Computed values

Formula; Space group; Case; Theory; Remark; Result; lab value
Zn3SSeTe; Imm2; -; r²SCAN; without LO-TO splitting; highest optical phonon frequency at Γ 281 1/cm; -
MgCdSSe; R3m; -; N12-SX; -; computed minimum direct band gap 2.466 eV; -
MoPt2; Immm; -3% axial strain in the [010] direction; MEAM (force field); -; min. optical phonon freq. at Γ (imag. as negative) 98.48 1/cm; -
PbSe2; I4/mcm; P = 1.5 GPa; r²SCAN; -; volume change -2.756 %; -
Mg3CdSe4; P-43m; -; PBEsol; -; mean atomic volume 26.6 A^3/atom; -
In2SnCl2Br2; C2/m; -; r2SCAN+rVV10; doubtful; hole effective mass (harmonic mean over directions) 0.705 m₀; -
ScGeSe3; Cmc2_1; under biaxial strain of +0.5% in the (010) plane; r2SCAN+rVV10; -; mean atomic volume 24.1 A^3/atom; -
Cu3Au-type Pt3Pb; -; -; HSE06; -; mean atomic volume 17.0 A^3/atom; volume 16.71 Å³/atom (diffraction)
Rb2NaRhI2Br4; C2/m; -; optB88-vdW; -; formation energy -1.45 eV per atom; -
NbRh; P2_1/m; -; SCAN+rVV10; -; computed band-gap energy 0.00 eV; NbRh (phase not stated): band gap 0 eV (a metal, no gap)
CaLa2Zn3; P4/mmm; -; PBEsol; -; K_0 45 GPa; -
Be4ZrTi; Immm; under biaxial strain of +1% in the (001) plane, other dimensions fixed; PBEsol; without LO-TO splitting; highest optical phonon frequency at Γ 629 1/cm; -